VO2 (#14) by DFT-PBE -> mean atomic volume 9.4 Å3/atom; vs expt.: volume 9.79 Å³/atom (diffraction)
PtPdNi2Si4 (#6) by RPBE -> density of states within about 0.2 eV of the Fermi energy 0.342 states/eV per atom
ordered Nb0.5Ta0.5N (#164) by DFT-PBEsol -> c13 162.7 GPa, c33 828.2 GPa, c44 284.5 GPa, isotropically averaged Drude plasma energy 4.568 eV, free-carrier plasma energy in the ab plane 4.737 eV, intraband plasma frequency ωp (E ∥ c) 4.208 eV
CaHfCd2Sn4 (#123) by PET-OMAD-S (machine-learned potential) -> bulk modulus B0 61 GPa
akimotoite (MgSiO3) (R-3), -1% biaxial strain in the (0001) plane by DFT-PBE -> mean atomic volume 9.0 Å3/atom; vs expt.: unstrained MgSiO3 (R-3): volume 8.75 Å³/atom (diffraction)
TiZr2NbN4 (Cmmm) by DFT-PBEsol -> mean atomic volume 10.9 Å3/atom
SnSiO4 (F-43m) by MACE-MPA-0 (machine-learned potential) (remark: without LO-TO splitting) -> highest Γ-point phonon frequency 1032 cm-1
InCr2FeO4Br4, sheet, on the lattice of InCr2FeO4Cl4 by DFT-PBE -> density of states within about 0.2 eV of the Fermi energy 0.372 states/eV per atom, spin polarisation in the vicinity of the Fermi level -15.27 %, highest spin moment of any atom 3.630 μB
ScCoO3 (P63/mmc), at 3 GPa by DFT-PBE -> theoretical Eg 0.00 eV
anatase-type ZrO2 by PBE0 -> theoretical Eg 6.35 eV; vs expt.: ZrO2 (phase not stated): band gap 5.8 eV (indirect)
PbZn5S3Se3 (#156) by DFT-PBE -> volumetric mass density 5.002 g cm⁻³, ⟨dNN⟩ 2.446 Å, unit cell dimension a 4.005 Å, c 20.73 Å, average distance from the Pb site to its 4 nearest neighbors 2.838 Å
Hf5CN4 (#166), -1.5% isotropic strain within the (0001) plane by DFT-PBE -> lattice strain Δd/d0 of the (0001) planes 1.185 %
orthorhombic ZnSiN2, -1.5% strain applied along the [010] axis by PBE+D3(BJ) -> conduction-band effective mass 0.34 m_0
K2TiF6 (P-3m1), +3% shear strain between [11-20] and [1-100] by DFT-PBEsol -> lowest zone-center optical phonon frequency (negative if imaginary) 36.77 cm-1, orientationally averaged electronic relative permittivity εr,∞ 2.331, n_avg (long-wavelength limit, mean over directions) 1.527; vs expt.: unstrained K2TiF6 (P-3m1): refractive index 1.475 (at 589 nm)
CoPdAuIn (F-43m), at 4 GPa by r2SCAN+rVV10 -> magnetic moment 0.52 μB per atom
ZnTiCo6C2 (#123) by DFT-PBE (remark: doubtful) -> density of states within about 0.2 eV of the Fermi energy 0.398 states/eV per atom
ilmenite MgSnO3 by DFT-PBE (remark: doubtful) -> birefringence (ne − no) -0.097
ordered In0.5Ga0.5N (#156), +2.4% strain applied along the [1-100] axis by PET-MAD-S 1.6 (machine-learned potential) -> mean atomic volume 13.6 Å3/atom
NbTiN2 (P-6m2) by PET-OMAD-S (machine-learned potential) -> mean atomic volume 9.9 Å3/atom
Mg3Zn2CdS3Se3 (#157), -2.4% strain applied along the [0001] axis by DFT-PBEsol -> mean atomic volume 23.2 Å3/atom
Ni7Al2Ga2 (P-6m2) by vdW-DF (remark: doubtful: it includes the strain energy of another functional's geometry) -> enthalpy of formation -0.32 eV per atom
KNbO2S (#99) by GW (G0W0@PBE) -> theoretical smallest valence-to-conduction band gap at the same k-point 3.581 eV
BaMnZn2 (#123), ferromagnetic order by DFT-PBE -> c12 41.91 GPa, c13 34.93 GPa, c33 107.7 GPa, c44 33.07 GPa
Cs4SrMn3F12 (R-3m) by DFT-r2SCAN -> magnetic moment 0.25 μB per atom
Mn2PSbS6, 2D slab by DFT-PBE -> highest spin moment of any atom 2.052 μB
Au2In3Sb (#160), +1% isotropic strain within the (0001) plane by DFT-PBEsol -> mean atomic volume 24.1 Å3/atom
MgScGaO4 (R3m) by r2SCAN0 -> theoretical Eg 5.84 eV
Li3SbNi2O6 (#15) by LDA+U -> magnetic moment 0.33 μB per atom
Sc2AlN3 (P-3m1), +1.6% uniaxial strain along [0001], other dimensions held by DFT-PBEsol (remark: without LO-TO splitting) -> highest Γ-point phonon frequency 686 cm-1
ordered Sn0.5Si0.5C (#156), P3m1-type order, 38% pairs of dissimilar atoms by PET-OMAD-S+D3(BJ) (machine-learned potential) -> bulk modulus B0 171 GPa
HfZrN2 (Pmma), -3.6% biaxial strain in the (010) plane by DFT-r2SCAN -> unit cell dimension a 5.256 Å, b 3.229 Å, c 5.277 Å, volumetric mass density 11.04 g cm⁻³, ⟨dNN⟩ 2.195 Å, shortest Zr–neighbor distance in the first coordination shell 2.197 Å
θ-Al2O3 (C2/m), -1.6% biaxial strain in the (001) plane by DFT-PBEsol -> directionally averaged hole effective mass (harmonic mean) 4.214 m_0, total energy per atom referenced to zero strain 5.746 meV atom⁻¹, mean in-plane stress σ∥ (positive = tensile) -5.915 GPa